Simulation summary

Crystal  Case  Theory  Volume [Å³ per atom]  experimental value
antifluorite Li<sub>2</sub>S  under biaxial strain of -1% in the (001) plane  MS2  15  unstrained Li2S (Fm-3m): volume 15.62 Å³/atom (diffraction)